Calculated properties

Calculations on L12 NbRh3 with GGA-PBE yield an E_f of -0.53 eV atom⁻¹.
Experiment gives NiSO4·H2O (C2/c) a bulk modulus of 63.4 GPa (single crystal, single-crystal XRD in a diamond-anvil cell to 2.3 GPa). Calculations on dwornikite (NiSO4·H2O) with r²SCAN+rVV10, Reuss's bound, as under hydrostatic pressure yield a bulk elastic modulus of 69 GPa.